Calculated properties

According to PBEsol, Mg2YSi2 (magnesium yttrium silicide) (P4/mmm) (+0.8% biaxial strain in the (001) plane) has an atomic volume of 20.0 Å³ per atom.
At the r²SCAN-L level, D0c AlPt3 shows an atomic volume of 15.1 Å³ per atom.
According to CHGNet 0.3.0 (machine-learned potential), Hg4MgS4Se (R3m) (+0.8% biaxial strain in the (0001) plane) has an atomic volume of 27.2 Å³ per atom.
At the r²SCAN+rVV10 level, TiMnCoGe (titanium manganese cobalt germanide) (F-43m) shows an atomic volume of 11.9 Å³ per atom.
At the SevenNet-0 (machine-learned potential) level, Ag3In2GaTe6 (C2) shows an atomic volume of 34.0 Å³ per atom.
At the PET-OMat-S (machine-learned potential) level, ordered Ta0.5Nb0.5Au5 (C2/m) shows an atomic volume of 18.0 Å³ per atom.
At the r2SCAN level, Li3As (lithium arsenide) (Pm-3n) shows an atomic volume of 14.6 Å³ per atom. In experiments on Li3As (P63/mmc), the volume is 16.27 Å³/atom (diffraction).
According to HSE12s, SrIrSi (strontium iridium silicide) (P4/nmm) has an atomic volume of 24.4 Å³ per atom.
At the r²SCAN+rVV10 level, BiGeSbSe4 (R3m) shows an atomic volume of 26.6 Å³ per atom.
At the r2SCAN level, rock-salt CaTe (at 1.5 GPa) shows an atomic volume of 31.4 Å³ per atom. In experiments on CaTe (Fm-3m) at ambient pressure, the volume is 31.93 Å³/atom (diffraction).
At the PET-MAD-S 1.6+D3(BJ) (machine-learned potential) level, KLiSe (potassium lithium selenide) (P-6m2) shows an atomic volume of 25.3 Å³ per atom. When KLiSe (P4/nmm) is measured, the volume is 24.62 Å³/atom (diffraction).
According to r2SCAN, V8NiPd3 intermetallic (C2/m) has an atomic volume of 13.3 Å³ per atom.